Calculated properties

## Ba3Sr3Cr5O15 (P1, No. 1)
PBE+U results
magnetization M: 0.5 μB/atom

## Hf3CoO (Cmcm, No. 63)
HSE06 results
cell volume per atom: 15 A^3/atom

## MgS (P3m1, No. 156)
r2SCAN results
lattice parameter a: 4.010 Å
c-axis lattice parameter: 45.62 Å
calculated density: 2.062 g cm⁻³
mean nearest-neighbour distance: 2.451 Å
shortest Mg nearest-neighbor distance: 2.448 Å
measured: MgS (cubic, Fm-3m): density = 2.68 g/cm³ (298 K)

## Cu2MnHfS4 (I-42m), +2% biaxial strain in the (010) plane, other dimensions held
HSE06 results
mean nearest-neighbour distance: 2.399 Å
d_min(Hf–first shell): 2.416 Å
longest Hf bond length in the first coordination shell: 2.422 Å

## Cu5FCl4 (I4/mmm)
GFN1-xTB (tight binding) results
second-order elastic constant C33: 137.2 GPa
second-order elastic constant C44: 1.85 GPa
VRH Poisson's ratio: 0.448

## CoPtNiSi3 (Pmm2, No. 25), -3.6% [100] uniaxial strain
PET-OMat-S (machine-learned potential) results
remark: doubtful: it relaxed to a cell whose proportions differ from the given one's by over 8%
cell volume per atom: 14 A^3/atom

## CdSiN2 (I-42d, No. 122), biaxially strained by -2.4% in the (001) plane
HLE17 results
mh* (harmonic average over directions): 1.230 m₀

## Sc4Bi2PSe (P4/mmm)
PET-OMat-S (machine-learned potential) results
second-order elastic constant C44: 25.09 GPa
VRH Poisson's ratio: 0.268
vL (polycrystal): 4.413 km/s
vt (polycrystal): 2.486 km/s
elastic-constant Debye temperature TD: 286.7 K

## moissanite-6H (SiC), P63mc starting geometry (form 1)
PBEsol results
cell volume per atom: 10 A^3/atom
measured: volume = 10.36 Å³/atom (6-layer polytype, diffraction)

## NiFe (R-3m)
PBEsol+DMFT results
largest paramagnetic-state d-shell local moment at long times: 2.009 Bohr magnetons
largest equal-time local magnetic moment of any d shell: 2.479 Bohr magnetons

## Sc2HfPd (P4/mmm, No. 123)
PBEsol+DMFT results
computed E_gap: 0.0 eV

## Ga7As4Sb3 (R3, No. 146), using the In7As4Sb3 cell parameters
SevenNet-l3i5 (machine-learned potential) results
second-order elastic constant C44: 19.69 GPa
VRH Poisson's ratio: 0.096
vL (polycrystal): 3.349 km/s
vt (polycrystal): 2.239 km/s
elastic-constant Debye temperature TD: 228.4 K

## Cu2InSn (Cmmm)
PBEsol results
cell volume per atom: 17 A^3/atom

## CoPt6Ni5 (Cmmm, No. 65)
PET-OMat-S (machine-learned potential) results
cell volume per atom: 13 A^3/atom

## Ag7In (Fm-3m, No. 225)
HSE06 results
remark: without LO-TO splitting
maximum zone-center phonon frequency (no LO-TO splitting): 159 cm^-1

## Sc4CAs2 (I4/mmm, No. 139), using the Sc4CSb2 cell parameters
PBEsol results
second-order elastic constant C33: 99.01 GPa
second-order elastic constant C44: 34.03 GPa
VRH Poisson's ratio: 0.164
vL (polycrystal): 5.211 km/s
vt (polycrystal): 3.303 km/s
elastic-constant Debye temperature TD: 396.8 K

## Te2I (C2/m, No. 12)
PET-OMat-S+D3(BJ) (machine-learned potential) results
bulk modulus K: 18 GPa

## PdN2F14 (I4/m, No. 87), biaxially strained by +1.5% in the (001) plane
r2SCAN+D3(BJ) results
cell volume per atom: 12 A^3/atom

## Hf3Rh4Ni (P4/mmm, No. 123)
PBEsol results
E_f: -0.7 eV atom⁻¹

## RbMg4PAs2 (P4/mmm, No. 123)
HSE06 results
E_f: -0.8 eV atom⁻¹

## Mg2Zn2S3Te (Pmmm, No. 47)
TM results
cell volume per atom: 19 A^3/atom

## TiNi2B4 (Immm, No. 71)
r2SCAN results
remark: doubtful: it includes the strain energy of another functional's geometry
E_f: -0.6 eV atom⁻¹

## LiAg2BiCl6 (R3)
WC results
average electron effective mass: 1.05 m₀

## Sc2In3AlN6 (P3m1, No. 156)
PET-MAD-S 1.6 (machine-learned potential) results
bulk modulus K: 206 GPa

## Hf3Ni4Si4 (Immm, No. 71)
PBEsol results
E_f: -0.9 eV atom⁻¹

## Ba3Sr2CaPd3Ag3 (C2, No. 5)
r2SCAN results
d_min(Ca–first shell): 3.140 Å
longest Ca bond length in the first coordination shell: 3.536 Å

## NaYSn2O6 (P4/mmm)
r2SCAN+rVV10 results
mh* (harmonic average over directions): 1.625 m₀

## Pb3SnSe3Te (Amm2)
r2SCAN results
E_f: -0.6 eV atom⁻¹

## HfSn3S6Se2 (P3m1, No. 156)
r2SCAN+D3(BJ) results
mh* (harmonic average over directions): 0.553 m₀

## N (Cmcm), at 3 GPa
r2SCAN+D3(BJ) results
lattice parameter a: 4.253 Å
unit-cell edge length b: 5.409 Å
c-axis lattice parameter: 5.153 Å
calculated density: 1.570 g cm⁻³
measured: N2 (solid) at ambient pressure: density = 1.03 g/cm³

## La3MnSb5 (P63/mcm, No. 193)
PET-OMat-S (machine-learned potential) results
bulk modulus K: 45 GPa

## Cs2BaSrTe2F2 (P4mm, No. 99), 3 GPa
PET-OMAD-S (machine-learned potential) results
cell volume per atom: 29 A^3/atom